Simulation summary

Formula & Space group & Case & Theory & Remark & Highest spin moment of any atom [μ_B] & expt. \\
\hline
zinc-blende InSb & - & neutral missing Sb atom (v(Sb)), 32-site supercell & HSE06 & - & 0.034 & - \\
Al4As2PSb & Pmm2 & neutral missing Sb atom (v(Sb)), 32-site supercell & PBE & doubtful: the result may have an error that comes from the set-up or the analysis & 0.059 & - \\
CrBr3 & R-3 & - & LDA & - & 2.775 & ordered moment = 2.83 μB (rhombohedral BiI3 type, for Cr, polarized neutron diffraction) \\
LuO4Ta & P2/c & Ir incorporated on the Ta sublattice (Ir(Ta)), on 1 of 4 sublattice sites & PBE & doubtful & 1.086 & - \\
Cr2MnO4 & I41md & - & r2SCAN+rVV10 & - & 4.366 & - \\
Si3Ge3N8 & Pm & Bi substituting for Ge (site 1 of 3), 1 in 6 & r2SCAN & - & 0.205 & - \\
AgAl3Li2O6 & C2/m & neutral Li on the Al site (Li(Al)) (site 1 of 2), 36-site supercell & PBE & - & 0.281 & - \\
LiO3Ta & Cmcm & F incorporated on the O sublattice (F(O)) (next to 2 Li and 1 Ta), 8.33% F substitution & PBE & - & 0.205 & - \\
FeI4Ni & P21/m & two-dimensional crystal, 1L & rVV10 & - & 3.419 & - \\
Al4Se3S & P3m1 & Cd substituting for Al (site 3 of 4), 1 in 16 & r2SCAN+D3(BJ) & - & 0.061 & - \\
InO6Ti3 & R3 & - & PBE & doubtful & 0.694 & - \\
B3 CTi & - & neutral interstitial Ti (Ti(i)), 54-site supercell & r2SCAN & - & 0.416 & - \\
CeLaO2Te & I4mm & - & PBE+U & - & 0.975 & - \\
tetragonal O3PbTi & P4mm & N incorporated on the O sublattice (N(O)) (2-fold site), on 1 of 18 sublattice sites & PBE & doubtful & 0.522 & - \\
CrSiTe3 & R-3 & two-dimensional crystal, 2-layer slab & PBE & - & 2.831 & - \\
Cr2GeSiTe6 & R3 & - & vdW-DF2 & - & 3.285 & - \\
Bi2MnTe4 & R-3m & - & LDA & - & 4.209 & ordered moment = 4.04 μB (for Mn, 10 K, neutron powder diffraction) \\
CaCuF4 & I4/mcm & - & r2SCAN & - & 0.757 & - \\
As2CrCsTe7 & C2 & - & LDA & - & 2.854 & - \\
CrF3 & R-3c & - & HSE06 & - & 2.887 & ordered moment = 3 μB (rhombohedral VF3 type, for Cr, neutron diffraction) \\
O7P2V & P21 & - & WC & - & 0.993 & - \\
Se4VZr & Pc & - & HSE06 & - & 1.613 & - \\
Co3F8Li4O & Cm & - & r2SCAN & - & 2.622 & - \\
S2Te2TiW & P-6m2 & neutral missing W atom (v(W)), 24-site supercell & vdW-DF2 & - & 0.019 & - \\